When the (11-20) surface plane of SnGe2SeTe2 (space group P3m1) (4.2 Å film) is calculated with HSE06@PBE, the calculated E_g is 1.25 eV.
We ran PET-OMAD-S+D3(BJ) (machine-learned potential) on BeBrCl (space group Ima2) and found that its ΔE_f is -1.36 eV per atom.
When an aluminum substitutional on silicon in beta-trisilicon tetranitride (space group P63/m) (16.7% Al) is calculated with mBJ (remark: doubtful), the net μ_spin per cell is 1 Bohr magnetons.
When TiPdGe (space group P31m) is calculated with PBEsol, the D(E) averaged from about 0.4 eV below to about 0.4 eV above E_F is 0.661 states/eV per atom.
When a neutral indium monovacancy in antiperovskite La3InC (40-atom cell) is calculated with PBEsol, the mean outward displacement of first-shell atoms from the defect site is 0.079 Å and the largest displacement magnitude among host-lattice atoms is 0.079 Å.
When Ti2MoSi6 (space group C222) is calculated with PET-MAD-S 1.6 (machine-learned potential), the ΔE_f is -0.49 eV per atom.
We ran r2SCAN on LaGeSn (space group I-4m2) and found that its volume per atom is 27.5 Å3/atom.
When the (0 0 1) surface plane of rocksalt lead(II) telluride (9.8 Å film) is calculated with LDA, the valence band maximum below the vacuum level is 4.90 eV. In experiments on PbTe (Fm-3m), the ionisation energy is 5 eV (photoemission threshold).
We ran r2SCAN on a zinc substitutional on platinum (4-fold site) in Pt2Pd4GeSi2 (space group Amm2) (1 in 8) and found that its D(E) averaged from about 0.4 eV below to about 0.4 eV above E_F is 0.173 states/eV per atom.
When Tl4In4ICl3Br4 (space group I4mm) is calculated with LDA, the directionally averaged hole effective mass (harmonic mean) is 0.240 m_0.
We ran Stillinger-Weber (force field) on hexagonal cadmium(II) telluride and found that its volume per atom is 34.4 Å3/atom. Experiment gives CdTe (F-43m) a volume of 34.01 Å³/atom (diffraction).
We ran PBE on the (1 0 0) surface plane of IrCoNiSi6 (space group I4mm) (3.9 Å film) and found that its vacuum work function is 4.58 eV.